monoclinic PbSn4Te5 (C2/m), Ag(Sn) center (site 2 of 2), 1/12 substitution by PBEsol -> lattice parameter a 7.637 Å, cell parameter along the b axis 4.429 Å, c lattice constant 18.44 Å, ⟨d_NN⟩ (dopant site, 6-fold coordination) 3.005 Å, ΔV_atom/V_atom -2.139 %
monoclinic Pb2HfTiO6 (Cm) by r2SCAN -> lattice parameter a 5.930 Å, cell parameter along the b axis 5.773 Å, c lattice constant 7.950 Å
rock-salt TaC (Fm-3m), As substituting for Ta, 1 in 27 by r2SCAN -> lattice parameter a 4.464 Å, ⟨d_NN⟩ (dopant site, 6-fold coordination) 2.195 Å, ΔV_atom/V_atom 0.127 %
D022 NbAl3 (I4/mmm), Cd(Nb) center, dopant: Cd, 20% by r2SCAN -> lattice parameter a 3.905 Å, c lattice constant 8.475 Å, ⟨d_NN⟩ (dopant site, 12-fold coordination) 2.884 Å, ΔV_atom/V_atom 2.473 %
cubic Ba2CoPtO6 (Fm-3m), Zn(Co) center, 1/4 substitution by r2SCAN (remark: not the ground state) -> lattice parameter a 8.033 Å, ⟨d_NN⟩ (dopant site, 6-fold coordination) 2.056 Å, ΔV_atom/V_atom 0.886 %
orthorhombic YTiNO2 (I212121) by r2SCAN -> lattice parameter a 5.460 Å, cell parameter along the b axis 5.488 Å, c lattice constant 7.661 Å
Zr3CP (Cmcm) by r2SCAN -> lattice parameter a 3.478 Å, cell parameter along the b axis 11.05 Å, c lattice constant 8.671 Å, density 6.313 g/cm³, ⟨d_NN⟩ 2.376 Å, mean bond length at the Zr site for 2-fold coordination 2.314 Å
trigonal HgZn2SSe2 (P3m1), Li(Hg) center, 1/4 substitution by r2SCAN -> lattice parameter a 3.974 Å, c lattice constant 10.08 Å, ⟨d_NN⟩ (dopant site, 4-fold coordination) 2.455 Å, ΔV_atom/V_atom -3.027 %
monoclinic In2HfCl2Br4 (C2/m) by HSE06 -> lattice parameter a 12.79 Å, cell parameter along the b axis 7.570 Å, c lattice constant 7.715 Å, density 4.400 g/cm³, ⟨d_NN⟩ 2.725 Å, lattice parameter β (conventional cell) 126.2 deg
Ta4W3Mo4 (C2/m) by r2SCAN -> lattice parameter a 28.70 Å, cell parameter along the b axis 4.510 Å, c lattice constant 2.799 Å, density 15.24 g/cm³, ⟨d_NN⟩ 2.746 Å, lattice parameter β (conventional cell) 93.44 deg
tetragonal AgGaTe2 (I-42d), Li(Ag) center, 1/8 substitution by r2SCAN -> lattice parameter a 6.368 Å, c lattice constant 12.08 Å, ⟨d_NN⟩ (dopant site, 4-fold coordination) 2.753 Å, ΔV_atom/V_atom -0.291 %
tetragonal Fe5CoNi4 (P4/mmm) by PBEsol -> lattice parameter a 2.471 Å, c lattice constant 17.64 Å
rhombohedral Cs2NaCoF6 (R-3m) by r2SCAN -> lattice parameter a 6.257 Å, c lattice constant 30.01 Å; vs measured: a = 6.23, c = 30.32 Å (powder, X-ray diffraction)
hexagonal Li3AgGa2Al3 (P-62m) by r2SCAN -> lattice parameter a 7.474 Å, c lattice constant 2.975 Å, density 4.028 g/cm³, ⟨d_NN⟩ 2.670 Å, mean bond length at the Ag site for 11-fold coordination 2.769 Å
hexagonal Co2Al5 (P63/mmc), Cd(Al) center (next to 10 Al and 3 Co), 1/20 substitution by r2SCAN -> lattice parameter a 7.675 Å, c lattice constant 7.532 Å, ⟨d_NN⟩ (dopant site, 13-fold coordination) 2.850 Å, ΔV_atom/V_atom 1.355 %
AcZnPO (P4/nmm), Si substituting for P, 1 in 8 by r2SCAN -> lattice parameter a 4.111 Å, c lattice constant 9.263 Å, ⟨d_NN⟩ (dopant site, 4-fold coordination) 2.501 Å, ΔV_atom/V_atom 0.614 %
rhombohedral Ba2LaTaO6 (R-3) by r2SCAN -> lattice parameter a 6.157 Å, c lattice constant 14.80 Å
trigonal TaPtSSe3 (P3m1), Cl(Se) center (site 3 of 3), 1/12 substitution by r²SCAN+D3(BJ) -> lattice parameter a 3.553 Å, c lattice constant 11.76 Å, ⟨d_NN⟩ (dopant site, 3-fold coordination) 2.546 Å, ΔV_atom/V_atom -0.871 %
monoclinic ZrS3 (P21/m) by r²SCAN+rVV10 -> lattice parameter a 5.147 Å, cell parameter along the b axis 3.637 Å, c lattice constant 9.014 Å; vs measured: a = 5.12, b = 3.62, c = 8.98 Å (powder X-ray diffraction, on the paper's own axes)
rhombohedral Co4Pd (R-3m) by r2SCAN -> lattice parameter a 2.566 Å, c lattice constant 30.96 Å, density 9.654 g/cm³, ⟨d_NN⟩ 2.472 Å, minimum nearest-neighbour distance 2.449 Å
monoclinic LuPb2SbO6 (C2/m) by r2SCAN -> lattice parameter a 10.00 Å, cell parameter along the b axis 5.817 Å, c lattice constant 5.886 Å
tetragonal ScAg2Sb (P4/mmm), Nb(Sc) center, 1/8 substitution by r2SCAN -> lattice parameter a 4.101 Å, c lattice constant 4.758 Å, ⟨d_NN⟩ (dopant site, 12-fold coordination) 3.040 Å, ΔV_atom/V_atom -1.255 %
Mo3VSe4Te4 (P1) by r²SCAN+rVV10 -> lattice parameter a 3.427 Å, cell parameter along the b axis 5.962 Å, c lattice constant 13.94 Å
TiNbCAs (P-3m1), B substituting for C (next to 6 Nb), 1 in 8 by r2SCAN -> lattice parameter a 3.288 Å, c lattice constant 11.87 Å, ⟨d_NN⟩ (dopant site, 6-fold coordination) 2.250 Å, ΔV_atom/V_atom 0.473 %
trigonal Hf4SSe6Te (P3m1) by r²SCAN+D3(BJ) -> lattice parameter a 3.759 Å, c lattice constant 25.00 Å
tetragonal BaCaZn (P4/nmm), Cu(Zn) center, 1/8 substitution by r2SCAN -> lattice parameter a 3.891 Å, c lattice constant 14.22 Å, ⟨d_NN⟩ (dopant site, 12-fold coordination) 3.486 Å, ΔV_atom/V_atom -0.860 %
cubic Ti2WNi (Fm-3m), Zr(Ti) center, 1/16 substitution by r2SCAN -> lattice parameter a 6.173 Å, ⟨d_NN⟩ (dopant site, 8-fold coordination) 2.722 Å, ΔV_atom/V_atom 1.327 %
CoAg2Cu (Pmm2) by r2SCAN -> lattice parameter a 2.689 Å, cell parameter along the b axis 4.517 Å, c lattice constant 4.794 Å
Rb4AuICl2 (P2/m) by HSE06 -> lattice parameter a 8.500 Å, cell parameter along the b axis 4.905 Å, c lattice constant 8.622 Å
Hf2V2C3 (C2/m), Y substituting for Hf, 1 in 10 by r2SCAN -> lattice parameter a 10.78 Å, cell parameter along the b axis 3.166 Å, c lattice constant 5.283 Å, ⟨d_NN⟩ (dopant site, 5-fold coordination) 2.401 Å, ΔV_atom/V_atom 1.470 %
orthorhombic Al2OSe2 (Imm2) by HSE06 -> lattice parameter a 3.843 Å, cell parameter along the b axis 10.79 Å, c lattice constant 5.649 Å, density 3.233 g/cm³, ⟨d_NN⟩ 1.974 Å, mean bond length at the O site for 2-fold coordination 1.692 Å
In4AlP2Sb3 (C2) by r2SCAN -> lattice parameter a 13.73 Å, cell parameter along the b axis 6.215 Å, c lattice constant 9.774 Å, density 5.100 g/cm³, ⟨d_NN⟩ 2.570 Å, lattice parameter β (conventional cell) 134.5 deg